DFT results

At the PET-OMat-S (machine-learned potential) level, Ti3Ni3Ge2Si (space group P-62m) shows a V/N of 13.7 Å³ per atom.

At the r²SCAN level, a sheet of SbSe2 shows a lattice parameter a of 3.861 Å and a height difference Δz between the highest and lowest atoms of 3.304 Å.

According to HSE06, Se substituting for Ge (SeGe) in alpha-PbO2-type germanium oxide (space group #60) (1 out of 8) has a calculated largest energy gap near the Fermi level of 3.290 eV and a calculated energy of the lowest unoccupied state relative to the highest occupied state of 3.290 eV. Measurements on undoped GeO2 (rutile, P42/mnm) find a band gap of 4.68 eV (10 K, optical absorption).

At the HSE06 level, a (1 0 0)-oriented Ti2TaGe2 surface (space group #127) (d_slab = 13.5 Å) shows a WF of 4.22 eV.

According to TM, the (010) surface of TlCNS (space group Pbcm) (16.7 Å film) has a calculated band-gap energy of 2.15 eV.

At the SevenNet-l3i5 (machine-learned potential) level, a (1 1 0)-oriented tantalum monoxide surface (space group #221) (d_slab = 15.8 Å) shows an E_surf of 2.52 J m⁻².

At the HSE06 level, a (0 1 0)-oriented GaAl4As2Sb3 surface (space group #8) (d_slab = 8.4 Å) shows a calculated minimum direct energy gap of 1.501 eV.

At the r²SCAN level, a (11-20)-oriented Ba6Pd2Zn surface (space group #162) (d_slab = 3.9 Å) shows a WF of 2.25 eV.

According to r²SCAN, neutral interstitial Fe (Fe_i) in silicon dioxide (space group #1) (periodic cell with 48 atoms) has a calculated energy of the lowest unoccupied state relative to the highest occupied state of 1.244 eV.

At the HSE06 level, a (1 0 0)-oriented CaBe2Ge2-type SrPd2Sb2 surface (d_slab = 6.9 Å) (remark: doubtful: it includes the strain energy of another functional's geometry) shows an E_surf of 0.77 J m⁻².

At the BEEF-vdW level, a (10-11)-oriented Ta7V6 surface (space group #166) (d_slab = 12.9 Å) shows a WF of 4.23 eV.

According to HSE06, Hf substituting for Ti (site 1 of 2) in NbTi3O8 (space group C2/m) (1 in 12) (remark: doubtful: the cells may differ in a second way, such as a distortion that only some of them made, so their differences needn't come from the stated change) has a substitution energy E_sub of -1.35 eV.

According to r²SCAN, a neutral Zr monovacancy (VZr) (site 1 of 3) in Zr3Ta3Al2C4 (space group #156) (periodic cell with 36 atoms) has an average outward displacement of the defect's nearest neighbors of 0.114 Å and a largest displacement magnitude among host-lattice atoms of 0.119 Å.

According to r²SCAN, Ga substituting for Si (5-fold site) in ThIrSi3 (space group I4mm) (under -2% of biaxial strain in the (001) plane (on the ordered crystal's own axes), 16.7% Ga) has an electronic density of states near the Fermi level (within about 0.4 eV) of 0.358 states/eV per atom.

At the r²SCAN level, Li substituting for Ni in MoNiAl10 (space group R-3) (1 in 4) shows an electronic density of states near the Fermi level (within about 0.4 eV) of 0.453 states/eV per atom.

According to rVV10, the (100) surface of LaIrSn3 (space group I4mm) (11.9 Å film) has a WF of 4.12 eV.

At the LDA level, a (1 0 0)-oriented In2AsSb surface (space group #129) (d_slab = 5.7 Å) (remark: doubtful) shows an electronic density of states near the Fermi level (within about 0.2 eV) of 0.465 states/eV per atom.

At the HSE06 level, Rb2Hg4ScAlTe8 (space group P222) shows an E_form of -0.67 eV/atom.

At the r²SCAN level, Zr2ZnPd8Ag (space group I4mm) (far pair) shows a lattice parameter a of 5.716 Å, a cell length c of 23.19 Å and a closest separation of the Zn atom pair of 5.584 Å.

At the HSE06 level, Mg2HfGeO6 (space group R3) (remark: doubtful) shows a reciprocal of the direction-averaged inverse hole effective mass of 1.585 m0.

At the HSE06 level, a (0 0 1)-oriented lanthanum cobalt oxide surface (space group #62) (d_slab = 5.4 Å) shows a calculated minimum direct energy gap of 2.662 eV. As measured, bulk LaCoO3 (R-3c) has a band gap of 0.3 eV (at an unstated temperature, by optical conductivity).

At the r2SCAN+rVV10 level, neutral antisite In on the As sublattice (InAs) (next to 1 Ga and 3 In) in In3Ga4P4As3 (space group #160) (periodic cell with 42 atoms) (remark: doubtful: the moment doesn't fit the electron count, so bands are partly filled on this k-mesh) shows a calculated energy of the lowest unoccupied state relative to the highest occupied state of 0.000 eV.

At the r2SCAN+rVV10 level, Ta2NbMoTe8 (space group #44) shows an electronic density of states near the Fermi level (within about 0.4 eV) of 0.612 states/eV per atom.

According to PBEsol+SOC, cesium hexabromouranate(IV) (space group #225) has a largest local spin magnetic moment μ_spin of 1.642 μB and a maximum absolute m_orb over all atomic sites of 3.366 μB.

At the GAM level, Ba3CaS4 (space group #65) shows a B0 of 42 GPa.

At the r2SCAN+rVV10 level, Cr substituting for Cu (CrCu) in CuAuF5 (space group #15) (1 out of 4) shows a calculated largest energy gap near the Fermi level of 0.481 eV and a calculated energy of the lowest unoccupied state relative to the highest occupied state of 0.000 eV.

According to HSE06+D3, a sheet of Pt2S3Se (space group #11) (number of layers: 1) has an ionization potential of 6.63 eV.

According to OFR2, a (1 0 0)-oriented SrPdZnSn2 surface (space group #129) (d_slab = 9.1 Å) (remark: doubtful: it includes the strain energy of another functional's geometry) has an E_surf of 0.86 J m⁻².

According to GGA-PBEsol, a (110) film of WRh8 (about 11 Å thick ({100} on the underlying cubic axes), with Co for the outermost Rh) has a total magnetic moment per atom of 0.60 μB/atom.

According to GGA-PBEsol, Fe substituting for Ga (FeGa) in B2 CoGa (space group #221) (1 out of 16) has an electronic density of states near the Fermi level (within about 0.4 eV) of 0.603 states/eV per atom, an electron spin polarization in an energy window around EF of 7.39 %, a M_tot per cell of 7.096 μB and a largest local spin magnetic moment μ_spin of 2.858 μB.

According to SOGGA, La6Pd6Ag6Al11Ga (space group #35) has an electronic density of states near the Fermi level (within about 0.4 eV) of 0.667 states/eV per atom.

According to TASK, the (001) surface of tolovkite (IrSbS) (space group P213) (15.1 Å film) has a conduction band minimum below the vacuum level of 4.10 eV.